Within PBEsol, TiV2 in Fd-3m (-0.75% strain applied along the [111] axis) is found to have an atomic volume of 14 Å3/atom.
Mg6SSe3Te2 in P3m1 was studied in r2SCAN, where its atomic volume equals 28 Å3/atom.
Within PET-OMat-S (machine-learned potential), Si3GePd2 in F222 (remark: doubtful: it relaxed to a cell whose proportions differ from the given one's by over 8%) is found to have an atomic volume of 16 Å3/atom.
Within PET-OMat-S (machine-learned potential), Nb2CN in R-3m ((10-10)-plane biaxial strain: +1%) is found to have an atomic volume of 11 Å3/atom.
YNi2B2C in I4/mmm was studied in PBEsol, where its atomic volume equals 11 Å3/atom.
Within r2SCAN, SrCaRu2O6 in I-42m ((001)-plane biaxial strain: -0.8%) is found to have an atomic volume of 12 Å3/atom.
PtNi2 in Immm (-3% strain applied along the [100] axis) was studied in MEAM (force field), where its atomic volume equals 12 Å3/atom.
RhCo2 in C2/m was studied in PET-OMat-S (machine-learned potential), where its atomic volume equals 12 Å3/atom.
Within PBE, NaCl-type NaBr is found to have an atomic volume of 27 Å3/atom. In experiments on it, the volume is 26.65 Å³/atom (305 K, diffraction).
Within PBEsol, TaAl in P4/mmm is found to have an atomic volume of 16 Å3/atom.
MgZn7Te8 in Pm was studied in PET-MAD-S 1.6 (machine-learned potential), where its atomic volume equals 29 Å3/atom.
In4Al2N3Sb3 in P3m1 was studied in PBEsol, where its atomic volume equals 22 Å3/atom.
Within PBE, CaH2 in P4/nmm (at 16 GPa) is found to have an atomic volume of 10 Å3/atom. Experimentally, CaH2 (Pnma) at ambient pressure has a volume of 11.98 Å³/atom (diffraction).
Within PBEsol, Si3CO8 in Cmmm is found to have an atomic volume of 8 Å3/atom.
Zn3STe2 in P3m1 was studied in PET-OMAD-S+D3(BJ) (machine-learned potential), where its atomic volume equals 24 Å3/atom.
Within MACE-MPA-0 (machine-learned potential), Cr5Te8 in P-3m1 (P = 1 GPa) is found to have an atomic volume of 25 Å3/atom.
As2Se3 in C2/m was studied in MACE-MPA-0+D3(BJ) (machine-learned potential), where its atomic volume equals 24 Å3/atom. In experiments on it, the volume is 23.13 Å³/atom (diffraction).
rock-salt ScN in Fm-3m was studied in PBEsol, where its atomic volume equals 11 Å3/atom. When it is measured, the volume is 11.39 Å³/atom (diffraction).
Within PBEsol, Pd2GeAl in C222 is found to have an atomic volume of 15 Å3/atom.
In2GaAlO6 in P-6m2 was studied in SevenNet-0+D3(BJ) (machine-learned potential), where its atomic volume equals 11 Å3/atom.
Within r2SCAN, ZrWN in P4/nmm is found to have an atomic volume of 14 Å3/atom.
Within PET-MAD-S 1.6+D3(BJ) (machine-learned potential), WMoO4 in P-6m2 is found to have an atomic volume of 12 Å3/atom.
Within PBE+D3, InSeBr in Pnma is found to have an atomic volume of 32 Å3/atom.
ZnHgTe2 in P-4m2 was studied in MACE-MPA-0 (machine-learned potential), where its atomic volume equals 33 Å3/atom.
Within vdW-DF2, In2GaAl2Sb5 in Cm (-4.5% biaxial strain in the (001) plane) is found to have an atomic volume of 34 Å3/atom.
Within r2SCAN+rVV10, SnMoSe4 in P2/m is found to have an atomic volume of 24 Å3/atom.
ZrTiO4 in P21 was studied in LDA, where its atomic volume equals 10 Å3/atom.
Within PBE, Mg2FeIr5C2 in P4/mbm is found to have an atomic volume of 13 Å3/atom.
Within PBEsol, LiVTe2 in R-3m is found to have an atomic volume of 23 Å3/atom.
Within PET-OMat-S+D3(BJ) (machine-learned potential), Cu2HgSiTe4 in C2 is found to have an atomic volume of 28 Å3/atom.
cubic BaF2 in Fm-3m was studied in PBEsol+D3(BJ), where its atomic volume equals 19 Å3/atom. In experiments on BaF2 (Fm-3m), the volume is 19.86 Å³/atom (diffraction).
Sn2GeSe3 in P-3m1 ((0001)-plane biaxial strain: -1.5%) was studied in PBE, where its atomic volume equals 26 Å3/atom.